First-principles data

* tetragonal Ta-Al compound TaAl5 (space group P4/mmm, no. 123): PET-MAD-S 1.6 (machine-learned potential) enthalpy of formation -0.08 eV/atom
* 3R-MoSSe (space group R3m): r²SCAN+D3(BJ) (remark: without LO-TO splitting) ω_max(Γ) 442 cm^-1 [lab value: MoSSe (P3m1): highest zone-centre phonon = 442 cm⁻¹ (film, 1 layer, 10 K, Raman)]